First-principles data

ZrTiCo4 (space group No. 166) by r²SCAN => density ρ 7.84 g cm⁻³, formation energy with respect to competing phases 63 meV atom⁻¹, atomization energy per atom 5.10 eV atom⁻¹, total density of states (TDOS) at EF 0.60 per eV per atom
CoMnSiO4 (space group No. 9) by r²SCAN+U => largest altermagnetic band splitting 0.27 eV, avg. altermagnetic splitting ΔE_avg 0.044 eV, E(lowest non-altermagnetic order) − E(lowest altermagnetic order) 9.8 meV per magnetic atom
ScHfIr8 (space group No. 83) by r²SCAN => mean atomic volume 15.2 Å³ per atom
Tl2PdCl6 (space group No. 225) by r²SCAN+rVV10 => ΔHf -0.98 eV atom⁻¹
Sc6BeP2 (space group No. 189) by r²SCAN => density ρ 3.31 g cm⁻³, atomization energy per atom 4.63 eV atom⁻¹, total density of states (TDOS) at EF 0.418 per eV per atom
La2AlCrO6 (space group R-3), double counting: following, kelvin: 600 by PBEsol+DMFT at 600 K, paramagnetic => PM-phase electronic gap within DMFT 3.1 eV, largest long-lived local moment along one axis in paramagnetic DMFT 2.9 μ_B, largest instantaneous local magnetic moment along one axis from DMFT 3.03 μ_B
Lu3Ir2 (space group No. 148) by r²SCAN => ΔHf -0.91 eV atom⁻¹
Li4Pt5O12 (space group No. 15) by evGW0 => calculated VBM–CBM gap 3.25 eV
TaMn2 (space group No. 227) by PBE => compression modulus 207 GPa
HgAsP (space group No. 146) by r²SCAN+rVV10 => ΔHf 0.13 eV atom⁻¹
CoGaAl2O6 (space group No. 146) by r²SCAN+U => shear modulus G 145 GPa, Young modulus 365 GPa
Pd5AuBi4 (space group Pmm2), no spin by r²SCAN => mean atomic volume 20.8 Å³ per atom
SrCaPb (space group No. 189), without spin polarization by r²SCAN => ΔHf -0.73 eV atom⁻¹
CsCdAs (space group No. 194) by r²SCAN => calculated VBM–CBM gap 0.20 eV
K2LiNi3O8 (space group No. 166) by r²SCAN+U => mean atomic volume 12.2 Å³ per atom
CsMnSb (space group P4/nmm) by r²SCAN => net spin moment 0.00 μB/atom
half-Heusler ThPtSn by PBEsol => density ρ 11.86 g cm⁻³
(CH5N)(C2N2S4) (space group No. 1) by r²SCAN+D4 => density ρ 1.54 g cm⁻³
LiMn2Br6 (space group P1) by r²SCAN+rVV10 => maximum local moment m_max 4.30 μ_B, saturation magnetisation μ_0M_s 0.46 T, magnitude of the spin polarization at the Fermi level 100 %, ferromagnetic stabilization energy relative to the lowest competing magnetic order 3.6 meV per magnetic atom
BaMn2N2 (space group No. 14) by r²SCAN => mean atomic volume 16.9 Å³ per atom
BaTh2Se5 (space group Pmc21) by r²SCAN+rVV10 => ΔHf -2.12 eV atom⁻¹
Li3Bi (space group No. 166) by r²SCAN => mean atomic volume 19.4 Å³ per atom
GdTi2B6 (space group Pmma) by PBE => ΔHf -0.80 eV atom⁻¹
YOCl (space group R-3m) by optB86b-vdW => net spin moment 0.00 μB/atom
elpasolite Cs2LiLaBr6 (space group No. 225) by HSE06 => net spin moment 0.00 μB/atom
Cs2CoGaO4 (space group No. 1) by r²SCAN+rVV10 => maximum local moment m_max 2.56 μ_B, saturation magnetisation μ_0M_s 0.00 T, ferromagnetic stabilization energy relative to the lowest competing magnetic order -202 meV per magnetic atom
Ag2PtCl6 (space group No. 148) by PBE => calculated VBM–CBM gap 1.40 eV
Rb2MoO2S2 (space group No. 15) by r²SCAN+rVV10 => density ρ 3.51 g cm⁻³, formation energy with respect to competing phases -10 meV atom⁻¹, atomization energy per atom 4.52 eV atom⁻¹
CsRb2Au3Bi2 (space group No. 194) by r²SCAN+rVV10 => mean atomic volume 34.9 Å³ per atom
Fe7(AsO4)6 (space group No. 2) by r²SCAN+U => net spin moment 0.00 μB/atom
LiAsSe2 (space group No. 62) by r²SCAN => ΔHf -0.59 eV atom⁻¹
BaNi2V2O8 (space group No. 148) by PBE => maximum local moment m_max 1.42 μ_B, saturation magnetisation μ_0M_s 0.00 T, ferromagnetic stabilization energy relative to the lowest competing magnetic order -96 meV per magnetic atom [experiment: ordered moment = 1.55 μB (for Ni, 8 K, neutron powder diffraction)]